1. trigonal CsLuMo$_{2}$O$_{8}$ (P$\bar{3}$m1): HSE06 hybrid DFT calculated band gap 5.6 eV
2. monoclinic InGaO$_{3}$ (C2/m): r2SCAN meta-GGA calculated band gap 2.3 eV; vs experiment: band gap 3.3 eV (β-Ga2O3 type, approximate)
3. CuAu-ordered InAlAs$_{2}$ (P$\bar{4}$m2): HSE06 hybrid DFT calculated band gap 1.5 eV
4. hexagonal Hg$_{3}$AsS$_{4}$Cl (P6$_{3}$mc): HSE06 hybrid DFT calculated band gap 2.3 eV; vs experiment: optical gap 2.41 eV (taken as an indirect gap, at room temperature, from a Tauc plot of absorption, on a single crystal)